GGA-PBEsol predicts that CoV₃Ta₂ (space group R3̄m) (remark: without LO-TO splitting) has a highest phonon wavenumber at q = 0 (without LO–TO splitting) of 387 cm-1.
r²SCAN gives Mg₃Cd₃S₅Te (space group P3m1) a V/N of 25.5 Å³/atom.
HSE gives V₂Te (space group I4/mmm) a DOS near EF (about ±0.2 eV) of 0.807 states/eV per atom and a Fermi-surface average of vF of 3.741 10⁵ m/s.
TM gives CuAg₂AsTe₄ (space group I4̄) a theoretical energy gap of 0.00 eV.
r2SCAN+SOC gives PdZrTiMg (space group Cmm2) a V/N of 18.8 Å³/atom.
GGA-PBEsol gives ZnCd₃Mg₂S₆ (space group C222) a V/N of 23.0 Å³/atom.
GGA-PBEsol predicts that AgInTe2 (space group I-42d) (+0.75% uniaxial strain along [110]) has a V/N of 33.1 Å³/atom. In experiments on unstrained AgInTe2 (I-42d), the volume is 33.02 Å³/atom (diffraction).
M06-2X predicts that InAlPAs (space group P3m1) has a theoretical lowest direct bandgap of 3.905 eV.